{"compound": "Fe5Co6Pt2Cu", "space_group": "P4mm, tetragonal", "method": "DFT-PBEsol", "density [g/cm³]": 11.15, "mean distance to the nearest neighbour [Å]": 2.430, "lattice constant a [Å]": 2.799, "mean distance from the Cu site to its 13 nearest neighbours [Å]": 2.640}
{"compound": "HfZrSnS6", "system": "sheet, +1.2% biaxial strain in its plane", "method": "DFT-r2SCAN", "electron affinity [eV]": 5.97}
{"compound": "α′-Ag3In", "method": "CHGNet 0.3.0 (machine-learned potential)", "lowest optical phonon at the zone centre (negative if imaginary) [cm⁻¹]": 67.03}
{"compound": "CaMgFe4O8", "space_group": "R3m, rhombohedral", "method": "PET-OMat-S (machine-learned potential)", "shear modulus (Hill average) [GPa]": 68.11, "Young's modulus (Hill average) [GPa]": 176.2, "elastic constant C11 [GPa]": 246.9, "elastic constant C12 [GPa]": 100.5, "elastic constant C13 [GPa]": 85.00, "elastic constant C33 [GPa]": 242.8}
{"compound": "WZ aluminium arsenide", "system": "sheared by +4.5% between the [0001] and [11-20] axes", "method": "GFN1-xTB (tight binding)", "energy relative to the unstrained cell [meV/atom]": 3.038, "shear stress [GPa]": 0.995}
{"compound": "PtNi3Si4", "space_group": "Pm, monoclinic", "method": "SevenNet-l3i5 (machine-learned potential)", "volume [Å³ per atom]": 12.9}
{"compound": "FeCo2Pt2", "space_group": "I4/mmm, tetragonal", "method": "MACE-MPA-0 (machine-learned potential)", "elastic constant C44 [GPa]": 104.5, "Poisson's ratio (Hill average)": 0.359, "longitudinal speed of sound in a polycrystal [km/s]": 4.579, "transverse speed of sound in a polycrystal [km/s]": 2.145, "elastic Debye temperature [K]": 304.0}
{"compound": "NaLiNb2O6", "space_group": "R3, rhombohedral", "system": "ε_biax = -0.8% in the (0001) plane", "method": "DFT-PBE", "lattice constant a [Å]": 5.280, "lattice constant c [Å]": 15.17, "density [g/cm³]": 4.240, "mean distance to the nearest neighbour [Å]": 1.964, "shortest distance from Li to its first shell of neighbours [Å]": 2.188, "longest distance from Li to its first shell of neighbours [Å]": 2.360}
{"compound": "Nb3V3GaGe", "space_group": "R3, rhombohedral", "method": "PET-OMAD-S (machine-learned potential)", "remark": "without LO-TO splitting", "highest zone-center phonon frequency [cm⁻¹]": 233}
{"compound": "MgSn2ZnO4", "space_group": "P4/nmm", "method": "DFT (LDA)", "mean electron effective mass [electron masses]": 0.40}
{"compound": "Ga4AlPAs4", "space_group": "R3m, rhombohedral", "method": "DFT-PBEsol", "formation energy [eV per atom]": -0.35}
{"compound": "BaS (barium monosulfide)", "space_group": "P6_3/mmc, hexagonal", "system": "uniaxial [1-100] strain of +0.8%", "observed": "unstrained BaS (NaCl structure, Fm-3m): smallest direct gap = 3.94 eV (2 K, at X)", "method": "GW (G₀W₀@PBEsol)", "calculated smallest direct gap [eV]": 3.704}
{"compound": "GaBNP", "space_group": "P-6m2, hexagonal", "system": "ε_biax = +1.2% in the (0001) plane", "method": "CHGNet 0.3.0+D3(BJ) (machine-learned potential)", "volume [Å³ per atom]": 15.1}
{"compound": "BaCa2PAs", "space_group": "P4mm, tetragonal", "method": "DFT-PBEsol", "remark": "doubtful", "hole mass (harmonic mean over directions) [m_e]": 0.483}
{"compound": "HfGeO4", "space_group": "P-421m", "system": "-1.2% biaxial strain in the (001) plane", "method": "DFT-PBEsol", "lowest optical phonon at the zone centre (negative if imaginary) [cm⁻¹]": 76.79, "mean electronic relative permittivity": 4.705, "long-wavelength refractive index (mean over directions)": 2.169, "birefringence (extraordinary less ordinary index)": 0.119}
{"compound": "ZnAl2CSi", "space_group": "P3m1, trigonal", "system": "at p = 3 GPa", "method": "DFT-PBE", "volume [Å³ per atom]": 16.0}
{"compound": "CdAl11", "space_group": "Amm2, orthorhombic", "method": "PET-OMat-S (machine-learned potential)", "remark": "without LO-TO splitting", "highest zone-center phonon frequency [cm⁻¹]": 299}
{"compound": "B-diniobium pentoxide", "system": "uniaxial [010] strain of +0.8%", "observed": "unstrained Nb2O5 (C2/c): volume = 11.91 Å³/atom (diffraction)", "method": "DFT-r2SCAN", "volume [Å³ per atom]": 12.1}
{"compound": "ScTaO4", "space_group": "Cmmm", "method": "DFT-r2SCAN", "volume [Å³ per atom]": 11.9}
{"compound": "α-cobalt metal", "space_group": "P6_3/mmc, hexagonal", "observed": "C12 = 165 GPa (hcp, single crystal, 298 K, adiabatic), C13 = 103 GPa (hcp), C33 = 358.1 GPa (hcp, single crystal, 298 K), C44 = 75.5 GPa (hexagonal, single crystal, adiabatic), ordered moment = 1.71 μB (powder, for Co), plasma energy = 3.97 eV (Drude fit by eye to infrared optical constants)", "method": "DFT-PBEsol", "elastic constant C12 [GPa]": 189.5, "elastic constant C13 [GPa]": 131.0, "elastic constant C33 [GPa]": 465.6, "elastic constant C44 [GPa]": 110.7, "largest spin moment on one atom [μB]": 1.572, "Drude plasma energy (mean over directions) [eV]": 6.355}
{"compound": "Fe3Co2Ni", "space_group": "Cmmm, orthorhombic", "method": "DFT-PBEsol", "formation energy [eV per atom]": 0.02}
{"compound": "SnSiGe2", "space_group": "P3m1, trigonal", "system": "P3m1 ordering, 33% unlike pairs", "method": "DFT-PBE", "formation energy [eV per atom]": 0.09}
{"compound": "diopside (calcium magnesium disilicate)", "system": "ε_biax = +1% in the (001) plane", "method": "HSE06@PBE", "calculated smallest direct gap [eV]": 7.142}
{"compound": "PbSi5", "space_group": "P3m1", "system": "+1.2% uniaxial strain along [0001]", "method": "DFT-PBE", "density of states within about 0.2 eV of the Fermi level [states/eV per atom]": 0.162}